Simulation summary

We ran r2SCAN+SOC on ordered W1.5Mo1.5Al (space group Pmm2) and found that its calculated Eg is 0.00 eV.

When a LaCuIrGe2(100) slab (space group I-4m2) (6.3 Å film) is calculated with HSE, the calculated Eg is 0.00 eV.

When the (010) surface of TiMo3 (space group Immm) (6.6 Å film) is calculated with GGA-PBEsol, the calculated Eg is 0.00 eV.

We ran HSE on a (100) film of PdAuAg (about 9 Å thick (on the ordered crystal's own axes)) and found that its calculated Eg is 0.00 eV.

When a TaVW4(110) slab (space group P4/mmm) (6.7 Å film) is calculated with HSE12+SOC, the calculated Eg is 0.00 eV.

We ran HSE on ordered Zn0.125Cd0.125Hg0.75S0.5Te0.25Se0.25 (space group Cm) and found that its calculated Eg is 0.18 eV.

We ran HSE on Cs2AgAuF6 (space group I4/mmm) (remark: doubtful: two programs disagree under PBEsol) and found that its calculated Eg is 2.02 eV.

When an ordered In0.75Ga0.25As(11-20) slab (space group P3m1) (4.2 Å film) is calculated with HISS+SOC, the calculated Eg is 2.58 eV. Experiment gives bulk In0.75Ga0.25As (alloy, F-43m) a band gap of 0.57 eV (13 K, photoluminescence).

We ran GGA-PBEsol on SnGe2 (space group I-4m2) and found that its calculated Eg is 0.00 eV.

We ran GGA-PBEsol on Ru2Co3Al5 (space group P4/mmm) and found that its calculated Eg is 0.00 eV.

When a La2Y3(11-20) slab (space group R-3m) (5.4 Å film) is calculated with HSE, the calculated Eg is 0.00 eV.

We ran HSE on an ordered Mg0.2Cd0.8S0.4Te0.6(11-20) slab (space group R3m) (8.8 Å film) and found that its calculated Eg is 2.34 eV.

When FeCoNi3 (space group Cmcm) is calculated with HSE, the calculated Eg is 0.00 eV.

We ran HSE06+D3 on SnPt3S8 (space group P2/m) and found that its calculated Eg is 1.90 eV.

When WMoO6 (space group Pm) is calculated with LAK, the calculated Eg is 1.90 eV.

When ScGe (scandium monogermanide) (space group I41/amd) is calculated with HSE, the calculated Eg is 0.00 eV.

When a La2NiSn4(110) slab (space group Amm2) (6.4 Å film) is calculated with HSE, the calculated Eg is 0.00 eV.

We ran optPBE-vdW on BaCu2Al (space group P63/mmc) and found that its calculated Eg is 0.00 eV.

We ran r²SCAN on a slab model of the (010) surface of RuPdO4 (about 10 Å thick ({110} on the underlying tetragonal axes), with N for the outermost O) and found that its calculated Eg is 0.00 eV.

We ran HSE on the (100) surface of CsNaHgTe2 (space group I-4m2) (4.8 Å film) and found that its calculated Eg is 1.82 eV.

When a slab model of the (001) surface of Y3AlSe2 (about 13 Å thick (on the ordered crystal's own axes), with La for the outermost Y) is calculated with optPBE-vdW, the calculated Eg is 0.00 eV.

When a Pt3Sn(0001) slab (space group P63/mmc) (6.9 Å film) is calculated with r2SCAN+D3(BJ)+SOC, the calculated Eg is 0.00 eV.

When a BaCrS3(10-10) slab (space group P63/mmc) (17.1 Å film) is calculated with HSE, the calculated Eg is 0.00 eV.

We ran DFT-LDA on a Ga2BP3(010) slab (space group Cm) (16.3 Å film) and found that its calculated Eg is 0.18 eV.